Within r²SCAN, alpha-tellurium dioxide is found to have a volume of 15.1 Å³ per atom. When TeO2 (P41212) is measured, the volume is 14.70 Å³/atom (diffraction).